compound & symmetry & system & method & remark & result & experiment \\
\hline
RbCuTe & P6_3/mmc, No. 194 & on the lattice of KCuTe & DFT-HSE06 & - & calculated band gap 1.87 eV & - \\
NbPdGeSi & Pmn21 & - & DFT-PBEsol & - & mean atomic volume 16.1 Å3/atom & - \\
AgGaP2Se2S4 & P1 & - & PET-OMat-S+D3(BJ) (machine-learned potential) & - & enthalpy of formation -0.34 eV atom⁻¹ & - \\
ordered Ga0.25Al0.75P0.75Sb0.25 & Amm2, No. 38 & - & GFN1-xTB (tight binding) & - & wavenumber of the lowest-lying optical phonon at the Brillouin zone centre (negative if imaginary) 29.81 cm⁻¹ & - \\
CsInBr3 & Fm-3m & - & SCAN+rVV10 & - & mean atomic volume 37.1 Å3/atom & - \\
RhGe2 & Pnnm, No. 58 & - & DFT-r2SCAN & - & mass per unit volume 8.127 g cm⁻³; average nearest-neighbor distance 2.485 Å; lattice parameter along the a axis 5.927 Å; cell parameter along the b axis 5.965 Å; lattice parameter c 2.869 Å; mean Rh-site bond distance (CN = 6) 2.494 Å & - \\
Y2Co2In & Immm, No. 71 & - & DFT-PBEsol & - & magnetic moment 0.08 μ_B/atom & - \\
TaNiCuAl & F-43m, No. 216 & - & PET-OMAD-S (machine-learned potential) & - & arithmetic mean of the Voigt and Reuss shear moduli 47.35 GPa; Young's modulus (Voigt–Reuss–Hill average) 130.2 GPa; elastic stiffness c11 208.3 GPa; elastic stiffness c12 157.3 GPa; elastic stiffness c44 71.62 GPa; νH 0.376 & - \\
VSb4 & C2/c, No. 15 & - & rMS-RPBEl & - & DOS near EF (about ±0.2 eV) 0.489 states/eV per atom; spin polarization near EF 16.08 %; maximum local spin moment 1.503 Bohr magnetons & - \\
ordered Mg0.4Hg0.2Zn0.4Te & R3m, No. 160 & +4.5% shear strain between [0001] and [11-20] & DFT-HSE06 & - & calculated smallest valence-to-conduction band gap at the same k-point 1.416 eV; E_strain 2.883 meV/atom; τ 0.638 GPa & - \\
MgLaNS & R3m, No. 160 & - & DFT-PBEsol & - & mean atomic volume 17.9 Å3/atom & - \\
ordered Hf0.75Zr0.25C & Pm-3m, No. 221 & - & DFT-PBEsol & - & DOS near EF (about ±0.2 eV) 0.131 states/eV per atom & - \\
GaCuOS & R-3m, No. 166 & - & optB88-vdW & - & DOS near EF (about ±0.2 eV) 0.151 states/eV per atom & - \\
BaSn2 & Pnma, No. 62 & - & DFT-PBEsol & - & mean atomic volume 34.2 Å3/atom & BaSn2 (P-3m1): volume 34.65 Å³/atom (293 K, diffraction) \\
Ca4N2ClI & R-3m & +2.4% biaxial strain in the (11-20) plane, other dimensions held & DD-RSH-CAM+SOC & - & calculated smallest valence-to-conduction band gap at the same k-point 3.513 eV & - \\
V7Cr & I4/mmm, No. 139 & +1.5% biaxial strain in the (001) plane & PET-MAD-S 1.6 (machine-learned potential) & without LO-TO splitting & highest Γ-point phonon frequency 259 cm⁻¹ & - \\
Sr4PtPd & C2/m, No. 12 & - & DFT-PBEsol & - & enthalpy of formation -0.46 eV atom⁻¹ & - \\
Pd6Ge2Si & P-62m, No. 189 & on the lattice of Ni6Ge2Si & WC & - & DOS near EF (about ±0.2 eV) 0.190 states/eV per atom & - \\
ordered AlP0.5As0.5 & P3m1, No. 156 & -1.5% uniaxial strain along [0001] & GFN1-xTB (tight binding) & - & mean atomic volume 21.3 Å3/atom & - \\
TlLiZn3O4 & Cm & on the lattice of TlLiCd3O4 & DFT-HSE06 & doubtful: a control may not isolate what it is meant to, or may not be quite as described & calculated smallest valence-to-conduction band gap at the same k-point 3.100 eV & - \\
Cd2MnSe3 & P6_3mc, No. 186 & - & DFT-r2SCAN & not the ground state; without LO-TO splitting & highest Γ-point phonon frequency 234 cm⁻¹ & - \\
SrLaAgGe & F-43m & - & DFT-r2SCAN & - & mean atomic volume 27.6 Å3/atom & - \\
In2Ga3BN6 & Pmm2 & - & DFT-PBEsol & - & calculated smallest valence-to-conduction band gap at the same k-point 0.668 eV & - \\
TaCo2Ga & Fm-3m & -1.2% biaxial strain in the (001) plane & DFT-r2SCAN & - & calculated band gap 0.00 eV & - \\